Task: estimate the DFT-PBE result for Zn2MgCdSe4 (space group P-42m, #111) (+1.6% (110) biaxial strain).
Answer: mean electron effective mass 0.11 m_e

Q: What does DFT (LDA) give for layered perovskite dirubidium manganese tetrafluoride (-0.75% (001) biaxial strain)?
A: The largest spin moment on one atom is 4.772 μB.

Task: estimate the DFT-PBE result for an atomically thin sheet of diantimony tritelluride (Sb2Te3) (uniaxial strain of -1.6% parallel to the shortest primitive vector).
Answer: lowest optical phonon at the zone centre (negative if imaginary) 44.67 cm⁻¹

Task: estimate the PBEsol+D3(BJ) result for Bi2Mg2Sr (space group P-3m1, #164).
Answer: mean electron effective mass 0.03 m_e

Task: estimate the HSEsol result for germanium-III (remark: doubtful: the step to a band edge, which was taken from another method's bands, may not hold here).
Answer: theoretical smallest direct gap 0.717 eV

Q: What does DFT-PBE give for B1 caesium iodide?
A: The volume is 60.7 Å³/atom.
In experiments on CsI (Pm-3m), the volume is 47.62 Å³/atom (diffraction).

Task: estimate the r2SCAN+rVV10 result for ScNiZn (space group Cmcm).
Answer: formation energy -0.49 eV/atom

Q: What does DFT-PBE give for TaWCo6 (space group P4/mmm) (-2.4% uniaxial strain along [110])?
A: The lattice constant a is 3.573 Å, the lattice constant c is 7.303 Å, the density is 12.80 g/cm³, the mean distance to the nearest neighbour is 2.494 Å, the shortest distance from Ta to its first shell of neighbours is 2.494 Å and the longest distance from Ta to its first shell of neighbours is 2.586 Å.

Task: estimate the DFT-PBE result for Ba2TiSnO6 (space group P4/mmm).
Answer: lattice constant a 4.108 Å, lattice constant c 8.176 Å, density 6.464 g/cm³ and mean distance to the nearest neighbour 2.186 Å

Task: estimate the PET-MAD-S 1.6 (machine-learned potential) result for Hg2ZnS2Se (space group Cm).
Answer: bulk modulus 57 GPa

Task: estimate the DFT-PBEsol result for Ni2Pd2GeSi3 (space group Pm, #6) (+1.5% (001) biaxial strain).
Answer: longest distance from Pd to its first shell of neighbours 2.892 Å and strain normal to the (001) plane -1.792 %

Task: estimate the DFT (LDA) result for Ta2LiNaO6 (space group R3, #146) (remark: doubtful).
Answer: mean electron effective mass 0.81 m_e